Computed values

LiScSn2O6 (space group R3), on the lattice of LiAlSn2O6; ωB97X; calculated minimum direct band gap 10.07 eV
Au3AsS4 (space group Pmn21); r2SCANh+SOC (remark: doubtful); calculated minimum direct band gap 0.477 eV
Mg4CdZnO6 (space group P-3m1), -0.8% uniaxial strain along [0001]; LDA; calculated minimum direct band gap 2.291 eV
CaCdOSe (space group P63mc); HSE06; calculated minimum direct band gap 2.095 eV
Na2ThAs2 (space group P-3m1), under biaxial strain of +2.4% in the (11-20) plane; HSE06; calculated minimum direct band gap 2.080 eV; strain energy 8.054 meV per atom; average in-plane stress (tensile positive) 1.954 GPa
LaLuCu2O2S2 (space group P4mm); LDA; calculated minimum direct band gap 1.111 eV
In3AlAs2Sb2 (space group Pmm2), [010] axis strained uniaxially by +3%; HSE06; calculated minimum direct band gap 0.245 eV
BiNbO4 (space group Cmc21); HSE06; calculated minimum direct band gap 3.981 eV [measured: BiNbO4 (P-1): optical gap = 3.36 eV (at an unstated temperature, by diffuse reflectance, on a polycrystal)]
alpha-B (space group R-3m); PBEsol; calculated minimum direct band gap 1.677 eV [measured: B (amorphous): smallest direct gap = 1.38 eV (film, from spectral dependence of imaginary permittivity, optical constants)]
InSbSeTe2 (space group C2/m); HSE06+D3(BJ) (remark: doubtful: the gap is so narrow that the bands may be crossed or inverted); calculated minimum direct band gap 0.199 eV
Li2PbSnCl6 (space group R3); HISS; calculated minimum direct band gap 4.919 eV
calcium peroxide (space group Cmcm), (001)-plane biaxial strain: +3%, cell clamped out of plane; PBEsol; calculated minimum direct band gap 2.754 eV
tetragonal yttrium niobate (space group I41/a), [001] axis strained uniaxially by -1.5%; HSE06; calculated minimum direct band gap 5.604 eV [measured: unstrained YNbO4 (C2/c): optical gap = 4.3 eV (luminescence excitation spectrum)]
Na2SnGeCl6 (space group R3); HSE06; calculated minimum direct band gap 4.744 eV
Sb4S5 (space group P21), at 1 GPa; N12-SX; calculated minimum direct band gap 2.067 eV
BeHg2Zn2Se5 (space group I-4m2); TASK; calculated minimum direct band gap 1.478 eV
Mg4SeTe3 (space group R3m), (0001)-plane biaxial strain: -2.4%, cell clamped out of plane; mBJ; calculated minimum direct band gap 3.095 eV
TeSe3O8 (space group Ama2), -3% uniaxial strain along [010], other dimensions held; SCAN+rVV10; calculated minimum direct band gap 3.619 eV
SrCdAsI (space group R-3m), (0001)-plane biaxial strain: +2%, cell clamped out of plane; CAM-B3LYP (remark: doubtful: the k-mesh, or the interpolation on it, may be too coarse); calculated minimum direct band gap 4.120 eV
Au3TaTe4 (space group P-43m); TPSSh; calculated minimum direct band gap 1.904 eV
Cs2NbO3F (space group I4mm); HSE06; calculated minimum direct band gap 3.770 eV
AlBN2 (space group Pmn21); HSE06; calculated minimum direct band gap 6.040 eV
TlPN2 (space group Fd-3m); PBEsol; calculated minimum direct band gap 0.896 eV
LuRhF6 (space group R-3); HSE06; calculated minimum direct band gap 4.502 eV